## Ca3AlAs3 (space group Pnma)
r²SCAN+rVV10 results
volume: 24 Å³ per atom

## ordered AgIn0.5Ga0.5Se2 (space group #82)
HSE06 hybrid DFT results
calculated least direct gap: 1.18 eV
calculated band gap with spin-orbit coupling: 1.11 eV
density: 5.58 g/cm³
energy above competing phases: 1 meV/atom
observed: AgIn0.5Ga0.5Se2 (alloy, I-42d): band gap = 1.4 eV (optical transmission edge)